First-principles data

HfTi4B4C3 [P-3m1] by r2SCAN → magnetization M 0.00 μB/atom
LiTaSe2 [R3m] by HSE06 → calculated minimum direct energy gap 1.94 eV
CrB4O6N [F-43m] by r2SCANh → mean atomic volume 7.8 A^3/atom
Cs4Cd3Te7 [Cm] by r2SCAN+rVV10 with independent particles and HSE06's gap, at long wavelengths → static birefringence Δn (IPA) 0.422, zero-frequency IPA refractive index n(0) 2.45
TiOS [I4/m], temperature: 300 by r2SCAN+rVV10 → κ_L along c at 300 K (r2SCAN-BTE) 5.07 W/(m·K)
Na2MgSn [P63/mmc] by HSE06+D3 → calculated electronic band gap 0.20 eV
marcasite-type OsTe2 by HSE06 → calculated electronic band gap 1.12 eV
Ba4Ca2LaAgHf8O24 [Pm], temperature: 300 by r2SCAN → κ_L along c at 300 K (r2SCAN-BTE) 1.63 W/(m·K)
PbYMn2Te8 [Pmma], wavelength: 633, thickness: 10 by r2SCAN+rVV10, from the optical spectrum → plasma frequency of the conduction electrons 3.27 eV
ZnAl2GeN4 [I-42m] by Boltzmann equation in the hybrid HSE06 → proportion of lattice thermal conductivity due to interband phonon tunnelling at 300 K (Boltzmann transport, HSE06) 0.20 %, κ_L anisotropy (max/min) at 300 K from the HSE06 phonon BTE 1.11, κ_L along the lowest-κ_L direction (HSE06, 300 K) 75.0 W/(m·K), mean relative phonon linewidth at 300 K (BTE, HSE06) 0.43 %, direction-averaged lattice thermal conductivity κ_lat at 300 K from the HSE06 phonon BTE 80.77 W/(m·K)
Tl6Ti2O7 [C2/m] by r2SCAN+rVV10 → bulk modulus K 26 GPa
Cd9Ga4Te11 [Pmm2], (010) slab by r2SCAN+rVV10 (remark: perhaps lowered by a distortion) → γ_surf 0.42 J/m2
SrNiH3 [Pm-3m] by r2SCAN → mean atomic volume 9.8 A^3/atom
PtSiS3 [C2/m], (40-1) surface by r2SCAN+rVV10 → γ_surf 0.18 J/m2
Ru2InP [Pmmn], spin-orbit: if heavy by r2SCAN → ρ_ph(300 K) along the best-conducting direction (r2SCAN, SOC-corrected where applicable) 14.24 uOhm cm, r2SCAN electrical resistivity anisotropy ratio (max/min, including any SOC correction) 3.62, r2SCAN Ziman electron-phonon resistivity at 77 K, SOC-corrected where applicable 3.46 uOhm cm, r2SCAN phonon-limited temperature coefficient of resistivity α at 300 K with any correction for spin-orbit coupling 0.367 % per K, Drude momentum relaxation time of electrons at 300 K in r2SCAN, with any spin-orbit coupling correction included 15.9 fs, Drude plasma frequency from r2SCAN, SOC-corrected where applicable 3.69 eV
Zr8Tc [C2/m] by linear response in r2SCAN → λ_e-ph 0.80
MgAs2Cl2 [P-3m1] by r2SCAN+rVV10 → mean atomic volume 24.0 A^3/atom
SrMgZnP2 [P3m1] by HSE06 (remark: with a line 82% as strong at 337 cm⁻¹) → ν (strongest IR line, HSE06) 228 cm^-1
SbAsO4 [P21/m] by r2SCAN+rVV10 → calculated monolayer E_g,dir − E_g 0.02 eV, ionisation energy of a free-standing layer 6.99 eV, vacuum level offset ΔE_vac between the two sides of an isolated layer 0.00 eV, calculated bulk-to-monolayer band-gap widening 0.53 eV, total magnetic moment per area of an isolated single layer 0 μB per nm²
Rh4Si3As [Cmc21] by r2SCAN, from the Fermi surface → average plasma frequency ω_p 3.13 eV
Sn5As6 [R-3m] by r2SCAN → calculated electronic band gap 0.00 eV
GaN [P3m1] by HSE06 → mean atomic volume 11.7 A^3/atom; vs experiment: GaN (P63mc): volume 11.52 Å³/atom (diffraction)
Rb6Mn2ZrO2F10 [I4/mmm] by r2SCAN+U+rVV10 → magnetization M 0.00 μB/atom
Ge5Se6 [C2/m] by r2SCAN → magnetization M 0.00 μB/atom